First-principles data

1. orthorhombic strontium titanium oxide (Ima2), (010) face: r²SCAN ionization energy 6.50 eV; vs experimental value: SrTiO3 (cubic perovskite, Pm-3m): ionisation energy = 7.5 eV ((001) face, photoelectron spectroscopy)
2. orthorhombic Na2ZnF4 (sodium zinc fluoride) (Pbam), (111) face: r²SCAN ionization energy 6.94 eV
3. orthorhombic Ca1 Cd2 O6 (Pbca), (001) face: r²SCAN ionization energy 4.57 eV
4. MgAl2Te4 (I-42m), (001) surface: r2SCAN+rVV10 ionization energy 5.12 eV
5. trigonal Hf1 N1 O1 Te1 Y1 (P-3m1), (01-12) face: r²SCAN ionization energy 4.01 eV
6. tetragonal Ga2 Po1 Si1 (I-42d), (110) face: r2SCAN+rVV10 ionization energy 4.72 eV
7. cubic trigermanium tetranitride (P-43m), (100) face: r²SCAN ionization energy 5.61 eV
8. tetragonal MgSnP2 (magnesium tin phosphide) (I-42d), (110) face: r2SCAN+rVV10 ionization energy 5.69 eV
9. monoclinic F2 Na1 Nb1 O2 (P2_1), (100) face: r²SCAN ionization energy 5.78 eV
10. monoclinic Ba2YAg5S6 (barium yttrium silver sulfide) (C2/m), (31-1) face: r²SCAN ionization energy 4.74 eV
11. orthorhombic H1 N1 O1 Sn1 (Cmc2_1), (010) face: r2SCAN+rVV10 ionization energy 4.77 eV
12. tetragonal As1 Ga1 Ge1 (P4_12_12), (001) face: r²SCAN ionization energy 4.97 eV